Calculated properties

When SrCF [C2/m, no. 12] is calculated with HSEsol, the calculated smallest direct gap is 5.099 eV.
When V5Nb3 [P4/mmm, no. 123] is calculated with LDA, the density of states within about 0.2 eV of the Fermi level is 1.624 states/eV per atom.
We ran DD-r2SCANH on BeZn4Se5 [I-4] and found that its calculated smallest direct gap is 3.125 eV.
When TiPt2Al [P4/mmm, no. 123] (on the lattice of TiCu2Al) is calculated with MACE-MPA-0 (machine-learned potential), the elastic constant C44 is 154.1 GPa, the Poisson's ratio (Hill average) is 0.349, the longitudinal speed of sound in a polycrystal is 5.947 km/s, the transverse speed of sound in a polycrystal is 2.866 km/s and the elastic Debye temperature is 401.1 K.
When Nb2MnPd9 [P4/mmm, no. 123] is calculated with r²SCAN, the bulk modulus is 192 GPa.
We ran HSE on Hf6NO [P-3] (-1% biaxial strain in the (0001) plane) and found that its calculated band gap is 0.00 eV.
We ran HSE on LiLa2RuO6 [C2/m] (-2.4% biaxial strain in the (001) plane) and found that its lattice constant a is 9.401 Å, its lattice constant b is 5.350 Å, its lattice constant c is 5.633 Å, its density is 6.848 g/cm³, its mean distance to the nearest neighbour is 2.026 Å and its shortest distance from La to its first shell of neighbours is 2.377 Å.
We ran GGA-PBEsol on wurtzite-stannite CZGeS [Pmn21, no. 31] (+0.8% uniaxial strain along [010]) and found that its volume is 18.4 Å³/atom.
When nickel(II) metavanadate [Cmmm, no. 65] is calculated with SevenNet-0 (machine-learned potential), the volume is 10.3 Å³/atom. As measured, NiV2O6 (P-1) has a volume of 10.88 Å³/atom (diffraction).
We ran HSE on BaScLiTe3 [P21/m, no. 11] and found that its formation energy is -1.59 eV/atom.
We ran BLYP on scandium orthoniobate [C2/c, no. 15] (remark: doubtful: it includes the strain energy of another functional's geometry) and found that its energy relative to the P-4m2 structure is -117.2 meV/atom.
We ran mBEEF on NiWP2 [P63/mmc, no. 194] and found that its formation energy is -0.41 eV/atom.